Computed values

Formula; Symmetry; Case; measured; Functional; Remark; Result
Tl6WO12; R-3, #148; -; -; r²SCAN; -; atomic volume 14 A^3/atom
CoPt2; Immm, #71; udud magnetic order; -; PBEsol+SOC; -; "mean density of states in a window of roughly ±0.4 eV centred on EF 1.348 states/eV per atom; largest local magnetic moment (spin contribution) 1.788 μB; magnitude of the largest atomic orbital magnetic moment 0.046 μB; energy relative to the state initialized with parallel spins 58.30 meV per Co atom"
ZrTeSe4; C2/m, #12; biaxially strained by +3% in the (100) plane; -; r2SCAN+D3(BJ); doubtful; direction-averaged hole mass mh (harmonic mean) 0.163 m0
Ba2CaF6; I4/mmm, #139; -; -; HSE06; -; "D_calc 4.569 g/cm3; average nearest-neighbor distance 2.378 Å; a 4.391 Å; average nearest-neighbor distance at the 6-coordinate Ca site 2.198 Å"
Zr5Ni3; P4/mmm, #123; -; -; PBEsol; -; formation energy from the elements -0.3 eV/atom
Sc3As2Se; P63/mmc, #194; under uniaxial strain of -1.5% in the [0001] direction; -; PBEsol; -; "mean density of states in a window of roughly ±0.4 eV centred on EF 0.300 states/eV per atom; strain energy 1.757 meV/atom; uniaxial stress σ (positive in tension) -1.869 GPa"
Ti3Mo5; Im-3m, #229; using the V3Mo5 cell parameters; -; SevenNet-l3i5 (machine-learned potential); -; incompressibility 276 GPa
CoAl3; P63/mmc, #194; under uniaxial strain of +1.5% in the [0001] direction; -; r²SCAN; -; "mean density of states in a window of roughly ±0.2 eV centred on EF 0.184 states/eV per atom; strain energy 2.772 meV/atom; uniaxial stress σ (positive in tension) 4.217 GPa"
LaGdO3 (lanthanum gadolinium oxide); P2/c, #13; -; -; SevenNet-0 (machine-learned potential); without LO-TO splitting; highest optical phonon frequency at Γ 510 cm^-1
GdCoGe3; Cmmm, #65; -; -; HSE06; -; formation energy from the elements -0.4 eV/atom
BaFeSb2O6; R3, #146; -; -; PBEsol; without LO-TO splitting; highest optical phonon frequency at Γ 598 cm^-1
ordered In0.25Al0.75Sb0.25As0.75; P1, #1; -; -; PBEsol; -; "speed of sound (shear waves, polycrystal) 2.734 km s⁻¹; Debye temperature from elastic constants 307.7 K"
LaNiO3; Imma; -; -; HSE06; -; mean density of states in a window of roughly ±0.2 eV centred on EF 0.186 states/eV per atom
WFe2Ni; P4/mmm, #123; biaxially strained by +0.8% in the (001) plane; -; PBEsol; -; "a 3.638 Å; unit cell dimension c 3.480 Å; D_calc 12.77 g/cm3; average nearest-neighbor distance 2.517 Å; smallest first-neighbour distance of iron 2.517 Å; longest Fe–neighbour distance in the first coordination sphere 2.572 Å"
Mo3Te4; R-3, #148; biaxially strained by -1.6% in the (11-20) plane; unstrained Mo3Te4 (R-3): volume = 24.94 Å³/atom (293 K, diffraction); HSE06; -; atomic volume 25 A^3/atom
Al2W2O7; C2/m, #12; -; -; r2SCAN+SOC; -; mean density of states in a window of roughly ±0.4 eV centred on EF 0.277 states/eV per atom